orthorhombic ordered Al0.5In0.5Te (I222)
functional: HISS
theoretical band gap: 0.35 eV

triclinic Sr3Hf3Sb2P4 (P-1), at the lattice parameters of Ba3Hf3Sb2P4
functional: DFT-PBEsol
density of states within about 0.4 eV of the Fermi level: 0.238 states/eV per atom

full-Heusler HfNi2Sn
functional: DFT-PBEsol
volume: 14.9 Å³ per atom
expt.: volume = 15.19 Å³/atom (diffraction)

monoclinic InSbS3 (C2/m), -1% biaxial strain parallel to (100)
functional: PET-MAD-S 1.6+D3(BJ) (machine-learned potential)
remark: without LO-TO splitting
highest zone-center phonon: 329 cm⁻¹

CaZnAl (P4/nmm)
functional: DFT-PBEsol
density of states within about 0.2 eV of the Fermi level: 0.495 states/eV per atom
resistivity times mean free path, ρλ (mean over directions): 14.09 10⁻¹⁶ Ω m²
resistivity times mean free path, ρλ (in the basal plane): 10.88 10⁻¹⁶ Ω m²

tetragonal digallium tritelluride (Ga2Te3) (I4_1md)
functional: WC
theoretical band gap: 0.87 eV
expt.: Ga2Te3 (sphalerite, F-43m): band gap = 1.35 eV (298 K)

hexagonal BaMgOPo (P6_3mc), +1% biaxial strain parallel to (0001)
functional: PET-MAD-S 1.6 (machine-learned potential)
energy relative to the unstrained cell: 1.515 meV/atom
mean in-plane stress, positive in tension: 0.867 GPa

HgHfO3 (R-3c)
functional: rev-vdW-DF2
remark: doubtful: it includes the strain energy of another functional's geometry
formation energy: -2.38 eV per atom

tetragonal Pb4CGe3 (P-4m2)
functional: DFT-PBEsol
volume: 28.0 Å³ per atom

monoclinic gallium tantalate (GaTaO4) (C2/m)
functional: PET-OMAD-S (machine-learned potential)
lowest optical phonon at the zone centre (negative if imaginary): 83.38 cm⁻¹
mean lattice thermal conductivity at 300 K: 7.160 W/(m K)
mean lattice thermal conductivity at 300 K with a single isotope of each element: 7.169 W/(m K)

monoclinic Cu2ZnSnSeTe3 (Cm), +3% biaxial strain parallel to (001)
functional: PET-OMat-S (machine-learned potential)
energy relative to the unstrained cell: 8.607 meV/atom
mean in-plane stress, positive in tension: 1.591 GPa

orthorhombic BaSrPd2Si2Ge4 (Amm2)
functional: DFT-r2SCAN
volume: 20.5 Å³ per atom

cubic HfRuCoAl (F-43m)
functional: PET-OMat-S (machine-learned potential)
lowest optical phonon at the zone centre (negative if imaginary): 190.5 cm⁻¹

rhombohedral KNa2Au3P2 (R-3m)
functional: DFT-HSE06
lattice constant a: 5.929 Å
lattice constant c: 18.78 Å
density: 6.429 g/cm³
mean distance to the nearest neighbour: 2.673 Å
mean distance from P to its 3 nearest neighbours: 2.408 Å

monoclinic SnTaNbO6 (Cm), -0.5% biaxial strain parallel to (001)
functional: DFT-PBEsol
theoretical band gap: 1.88 eV

orthorhombic Ga2AlSbAs2 (C222)
functional: PET-MAD-S 1.6 (machine-learned potential)
formation energy: 0.05 eV per atom

monoclinic TaWMo2C4 (P2/m)
functional: DFT-PBEsol
density of states within about 0.2 eV of the Fermi level: 0.509 states/eV per atom
shear modulus (Hill average): 193.3 GPa
Young's modulus (Hill average): 492.1 GPa
Poisson's ratio (Hill average): 0.273
longitudinal speed of sound in a polycrystal: 7.154 km/s
transverse speed of sound in a polycrystal: 3.998 km/s

hexagonal Y2LaSi6 (P6/mmm)
functional: PET-OMat-S (machine-learned potential)
elastic constant C44: 50.86 GPa
Poisson's ratio (Hill average): 0.358

tetragonal CsRb2TaSe4 (I-42m)
functional: DFT-HSE06
theoretical smallest direct gap: 2.937 eV

Cs2MgI2Cl2 (I4/mmm), -1.5% uniaxial strain along [100]
functional: HISS
theoretical smallest direct gap: 5.043 eV
energy relative to the unstrained cell: 0.523 meV/atom
uniaxial stress, positive in tension: -0.304 GPa

tetragonal RhAg4 (I4/m), under uniaxial strain of +1.2% in the [001] direction
functional: DFT-HSE06
volume: 16.7 Å³ per atom

L12 MgAl3
functional: DFT-HSE06
theoretical band gap: 0.00 eV

trigonal Sr2CaO3 (P-3m1)
functional: DFT-PBEsol
lowest optical phonon at the zone centre (negative if imaginary): 99.19 cm⁻¹
mean electronic relative permittivity: 3.895
mean lattice thermal conductivity at 300 K: 6.938 W/(m K)
lattice thermal conductivity across the c axis at 300 K: 7.010 W/(m K)
lattice thermal conductivity along the c axis at 300 K: 6.795 W/(m K)
mean lattice thermal conductivity at 300 K with a single isotope of each element: 6.962 W/(m K)

orthorhombic AgAuSn8 (C222)
functional: SevenNet-0 (machine-learned potential)
formation energy: -0.05 eV per atom

BaSrI4 (R-3m)
functional: SevenNet-l3i5 (machine-learned potential)
highest zone-centre vibration of the computed cell: 80.53 cm⁻¹

ZnMoO4 (P21/c), -1.5% biaxial strain in the (001) plane, other dimensions held
functional: PET-OMAD-S (machine-learned potential)
energy relative to the unstrained cell: 0.761 meV/atom
mean in-plane stress, positive in tension: -0.265 GPa

tetragonal ordered Sr1.5Ca0.5Cu (P4/mmm)
functional: DFT-r2SCAN
resistivity from phonons at 300 K (in the basal plane): 28.47 μΩ cm
resistivity from phonons at 300 K (along c): 24.39 μΩ cm
electron-phonon coupling constant λ: 0.337
electrons' mean free path at 300 K: 7.191 nm

HfMn3CuZn (R3m)
functional: DFT-PBEsol
density of states within about 0.2 eV of the Fermi level: 0.919 states/eV per atom

rhombohedral CaB2HfO6 (R-3c)
functional: DFT-r2SCAN
lattice constant a: 4.902 Å
lattice constant c: 32.71 Å
density: 4.921 g/cm³
mean distance to the nearest neighbour: 1.549 Å
shortest distance from B to its first shell of neighbours: 1.375 Å
longest distance from B to its first shell of neighbours: 1.375 Å

tetragonal RbK2WS4 (I-42m)
functional: DFT (LDA)
remark: doubtful: the cell and its end members may not have kept one structure
energy of mixing from K3WS4 and Rb3WS4 in the I-43m structure: 0.532 meV/atom

monoclinic Br2ICl (C2/m), -3% biaxial strain parallel to (001)
functional: r²SCAN+D3(BJ)
volume: 32.2 Å³ per atom

monoclinic AlB3P4 (Cm)
functional: DFT-r2SCAN
bulk modulus: 135 GPa